Computed values

At the SevenNet-0 (machine-learned potential) level, orthorhombic Al5As3O3 [Pmm2, orthorhombic] shows a mean atomic volume of 20 Å³/atom.

At the DFT-HSE06 level, rhombohedral In3O2 [R-3m, rhombohedral] shows a mean atomic volume of 19 Å³/atom.

At the r2SCAN+rVV10 level, tetragonal Cd2La3In [P4/mmm, tetragonal] shows a mean atomic volume of 30 Å³/atom.

According to TM, cubic NiCuTe [F-43m, cubic] (at 10 GPa) has a mean atomic volume of 15 Å³/atom.

At the EAM (force field) level, trigonal Pt2CuAl3 [P-3m1, trigonal] shows a mean atomic volume of 14 Å³/atom.

At the DFT-HSE06 level, cubic Ni4In5Sn3 [P-43m, cubic] shows a mean atomic volume of 19 Å³/atom.

According to PET-OMat-S (machine-learned potential), hexagonal CsNdS2 [P6_3/mmc, hexagonal] (at 1 GPa) has a mean atomic volume of 31 Å³/atom.

At the DFT-r2SCAN level, cubic IrCd2 [Fm-3m, cubic] (remark: doubtful: two programs disagree under PBEsol) shows a mean atomic volume of 21 Å³/atom.

According to DFT-r2SCAN, orthorhombic V3Mo [Cmcm, orthorhombic] has a mean atomic volume of 14 Å³/atom.

According to DFT-HSE06, orthorhombic AuAg3 [Fmmm, orthorhombic] has a mean atomic volume of 18 Å³/atom.

At the DFT-HSE06 level, tetragonal RhCu2In [P4/mmm, tetragonal] (-1.2% uniaxial strain parallel to [001]) shows a mean atomic volume of 14 Å³/atom.

At the DFT-PBEsol level, HfVSi2O7 [C2] (at 4.5 GPa) shows a mean atomic volume of 11 Å³/atom.

According to DFT-HSE06, monoclinic Ca2O2Cl3 [C2/m, monoclinic] (-3% uniaxial strain parallel to [100]) has a mean atomic volume of 23 Å³/atom.

At the DFT-HSE06 level, orthorhombic Zn2HfO4 [Imma, orthorhombic] shows a mean atomic volume of 12 Å³/atom.

According to optB88-vdW, rhombohedral Al4BSb5 [R3m, rhombohedral] has a mean atomic volume of 28 Å³/atom.

According to DFT-r2SCAN, MgSn2Te3 [P-3m1] has a mean atomic volume of 31 Å³/atom.

At the DFT-PBEsol level, rhombohedral Ca2LaTaO6 [R-3, rhombohedral] shows a mean atomic volume of 14 Å³/atom.

At the AM05 level, tetragonal NbRuNiAl [P4mm, tetragonal] shows a mean atomic volume of 14 Å³/atom.

According to DFT-PBEsol, Li2SnGeSe4 [Cm] has a mean atomic volume of 23 Å³/atom.

At the DFT-HSE06 level, tetragonal MnPt8 [I4/mmm, tetragonal] (remark: doubtful) shows a mean atomic volume of 15 Å³/atom.

At the r2SCAN+rVV10 level, monoclinic Ba2SrPbPt2O6 [Cm, monoclinic] shows a mean atomic volume of 16 Å³/atom.

At the PET-OMat-S+D3(BJ) (machine-learned potential) level, rhombohedral ordered Ga0.25Al0.75As0.25Sb0.75 [R3m, rhombohedral] shows a mean atomic volume of 27 Å³/atom.

According to DFT-HSE06, tetragonal Ni2Ag2SnSb [P4mm, tetragonal] has a mean atomic volume of 17 Å³/atom.

At the PBEsol+D3 level, orthorhombic ordered AlP0.6As0.4 [Imm2, orthorhombic] shows a mean atomic volume of 21 Å³/atom.

At the DFT-r2SCAN level, cubic In4PTe3 [Pm-3m, cubic] shows a mean atomic volume of 28 Å³/atom.

At the optB88-vdW level, tetragonal Sr4GeS5 [I4, tetragonal] shows a mean atomic volume of 27 Å³/atom.

According to r2SCAN+D3(BJ), monoclinic ordered Sr2.5Ca0.5Ga2As4 [C2, monoclinic] has a mean atomic volume of 26 Å³/atom.

At the MACE-MPA-0 (machine-learned potential) level, trigonal Cu2CrO2 [P-3m1, trigonal] (remark: not the ground state) shows a mean atomic volume of 12 Å³/atom.

At the DFT-PBEsol level, orthorhombic Mg3TaN3 [Cmcm, orthorhombic] (biaxially strained by +1% in the (100) plane) shows a mean atomic volume of 13 Å³/atom.

According to DFT (LDA), tetragonal YCuOS [P4/nmm, tetragonal] has a mean atomic volume of 14 Å³/atom.

According to DFT-HSE06, hexagonal Mg3BN3 (biaxially strained by -0.5% in the (11-20) plane) has a mean atomic volume of 12 Å³/atom. In experiments on unstrained Mg3BN3 (P63/mmc), the volume is 12.46 Å³/atom (diffraction).

According to DFT-r2SCAN, orthorhombic ordered AlAs0.75Sb0.25 [Pmm2, orthorhombic] (at 3 GPa) has a mean atomic volume of 23 Å³/atom.